Computed values

crystal, space group, system, expt., functional, remark, result
Heusler Co2MnGa, Fm-3m, "As substituting for Mn, 25% As", -, PBEsol, -, density of states within about 0.4 eV of the Fermi energy 0.633 states/eV per atom; spin polarization ratio near the Fermi energy 51.11 %; total magnetic moment per cell 14.36 μB; highest spin moment of any atom 2.882 μB
TaW4MoN6 (tantalum tungsten molybdenum nitride), #156, -, -, PBEsol, -, density of states within about 0.4 eV of the Fermi energy 0.661 states/eV per atom
Nb3Mn8Ir intermetallic, #156, "neutral manganese monovacancy (V_Mn) (site 2 of 4), 36-atom supercell", -, PBEsol, -, density of states within about 0.4 eV of the Fermi energy 1.304 states/eV per atom; spin polarization ratio near the Fermi energy -0.13 %; total magnetic moment per cell 0.541 μB; highest spin moment of any atom 0.616 μB
FeCoNi4S8 (iron cobalt nickel sulfide), #119, "neutral sulfur monovacancy (V_S) (next to 1 Co and 3 Ni), 28-atom supercell", -, r²SCAN+rVV10, -, density of states within about 0.4 eV of the Fermi energy 0.576 states/eV per atom
Ti4Fe2As3 (titanium iron arsenide), #38, -, -, r2SCAN, -, density of states within about 0.4 eV of the Fermi energy 0.642 states/eV per atom; spin polarization ratio near the Fermi energy -23.49 %; arithmetic mean of the Voigt and Reuss shear moduli 80.81 GPa; Young's modulus (Voigt–Reuss–Hill average) 204.9 GPa; highest spin moment of any atom 2.242 μB; isotropic Poisson ratio (VRH) 0.268
Ba3SrRu2O9 (barium strontium ruthenium oxide), #164, -, -, LDA, -, density of states within about 0.4 eV of the Fermi energy 0.599 states/eV per atom; highest spin moment of any atom 0.001 μB
C15 TiCo2, -, "substitutional copper impurity at the titanium site (Cu_Ti), 1 of 8 replaced", -, r²SCAN+SOC, -, density of states within about 0.4 eV of the Fermi energy 1.318 states/eV per atom
Cu6InO8 (copper indium oxide), #139, "substitutional nitrogen impurity at the oxygen site (N_O), 1 of 16 replaced", -, PBEsol, -, density of states within about 0.4 eV of the Fermi energy 0.443 states/eV per atom
In3GaP2Sb2, Pm, "Cd substituting for In (site 1 of 3), 1 in 12", -, r²SCAN+rVV10+SOC, -, density of states within about 0.4 eV of the Fermi energy 0.121 states/eV per atom
Sc3InO2 (scandium indium oxide), #59, "neutral native scandium interstitial (Sc_i), 24-atom supercell", -, r²SCAN+rVV10, -, density of states within about 0.4 eV of the Fermi energy 0.543 states/eV per atom
NbNi2Al, P63/mmc, "neutral Ni-on-Nb antisite, 32-atom cell", -, HSE06, -, density of states within about 0.4 eV of the Fermi energy 0.387 states/eV per atom
Au2Ag3In2 intermetallic, #12, "substitutional copper impurity at the silver site (Cu_Ag) (next to 5 Ag, 4 Au and 3 In), 1 of 12 replaced", -, PBEsol, -, density of states within about 0.4 eV of the Fermi energy 0.268 states/eV per atom
Zr4Mo4CN7, #6, "neutral nitrogen monovacancy (V_N) (site 1 of 7), 32-atom supercell", -, r2SCAN, -, density of states within about 0.4 eV of the Fermi energy 0.393 states/eV per atom
HfW3N2 (hafnium tungsten nitride), #99, "substitutional oxygen impurity at the nitrogen site (O_N) (next to 4 Hf and 2 W), 1 of 8 replaced", -, vdW-DF, -, density of states within about 0.4 eV of the Fermi energy 0.331 states/eV per atom
Mg3RhPt2 intermetallic, #164, "substitutional cadmium impurity at the magnesium site (Cd_Mg) (next to 4 Pt and 4 Rh), 1 of 24 replaced", -, BLYP, -, density of states within about 0.4 eV of the Fermi energy 0.237 states/eV per atom
ZnV2O4 (zinc vanadium oxide), #141, -, "ordered moment = 0.65 μB (for V, 1.8 K, neutron powder diffraction)", HSE06, not the ground state, density of states within about 0.4 eV of the Fermi energy 0.011 states/eV per atom; highest spin moment of any atom 1.672 μB
NaCl-type hafnium carbide, -, -, -, AM05, -, density of states within about 0.4 eV of the Fermi energy 0.142 states/eV per atom
ordered NbW0.5Mo0.5, #123, "neutral niobium monovacancy (V_Nb), 32-atom supercell", -, HISS, -, density of states within about 0.4 eV of the Fermi energy 0.601 states/eV per atom
Nb2CN, #187, "neutral carbon on the nitrogen site (C_N), 32-atom supercell", -, vdW-DF-C09, -, density of states within about 0.4 eV of the Fermi energy 0.420 states/eV per atom
CmO2, #225, "substitutional nitrogen impurity at the oxygen site (N_O), 1 of 16 replaced", -, r2SCAN, doubtful, density of states within about 0.4 eV of the Fermi energy 0.545 states/eV per atom; spin polarization ratio near the Fermi energy 100 %
TiRh2Sn intermetallic, #139, -, -, LDA, -, density of states within about 0.4 eV of the Fermi energy 0.648 states/eV per atom
VRh3 intermetallic, #221, "substitutional cerium impurity at the vanadium site (Ce_V), 1 of 8 replaced", -, TASK, -, density of states within about 0.4 eV of the Fermi energy 0.695 states/eV per atom
Sc4Ru2ZnGa intermetallic, #166, "substitutional tin impurity at the zinc site (Sn_Zn), 1 of 4 replaced", -, SG4, -, density of states within about 0.4 eV of the Fermi energy 0.553 states/eV per atom
La2Pd3AuSb4, P-4m2, "neutral Sb vacancy (site 2 of 3), 30-atom cell", -, r2SCAN, -, density of states within about 0.4 eV of the Fermi energy 0.383 states/eV per atom